{"formula": "CsCl-type RuHf", "xc": "DFT (PBE)", "near-Fermi-level density of states (DOS, window half-width ≈ 0.2 eV) [states/eV per atom]": 0.223, "average Fermi velocity [10⁵ m/s]": 6.237, "Hill-averaged shear modulus GH [GPa]": 97.73, "aggregate Young's modulus Y (VRH) [GPa]": 251.8, "C11 [GPa]": 375.1, "C12 [GPa]": 109.6}
{"formula": "hexagonal lanthanum oxysulphide", "case": "+2.4% equibiaxial strain in (0001)", "xc": "PBE+D3(BJ)", "atomic volume [A^3/atom]": 20.2, "observed": "unstrained La2O2S (P-3m1): volume 19.70 Å³/atom (diffraction)"}
{"formula": "HfWN₂", "sg": "P6̄m2", "xc": "DFT (PBEsol)", "near-Fermi-level density of states (DOS, window half-width ≈ 0.2 eV) [states/eV per atom]": 0.171, "average Fermi velocity [10⁵ m/s]": 2.673, "Hill-averaged shear modulus GH [GPa]": 209.8, "aggregate Young's modulus Y (VRH) [GPa]": 516.6, "C11 [GPa]": 601.9, "C12 [GPa]": 190.2}
{"formula": "NaCl-type calcium monoselenide", "case": "at 4 GPa", "xc": "DFT (PBEsol)", "atomic volume [A^3/atom]": 23.7}
{"formula": "caesium hexafluorogermanate (Cs₂GeF₆)", "sg": "Fm3̄m", "xc": "PET-MAD-S 1.6+D3(BJ) (machine-learned potential)", "atomic volume [A^3/atom]": 19.7, "observed": "volume 20.18 Å³/atom (diffraction)"}
{"formula": "GaInScN₃", "sg": "P3m1", "xc": "DFT (PBEsol)", "formation energy [eV/atom]": -0.67}
{"formula": "VTaTiC₃", "sg": "I4mm", "case": "using the TiTaNbC₃ cell parameters", "xc": "DFT (PBEsol)", "c-axis resistivity–mean free path product [10⁻¹⁶ Ω m²]": 8.689}
{"formula": "Heusler GaCu₂Sc", "sg": "Fm3̄m", "xc": "DFT (PBEsol)", "remark": "without LO-TO splitting", "ω_max(Γ) [1/cm]": 263}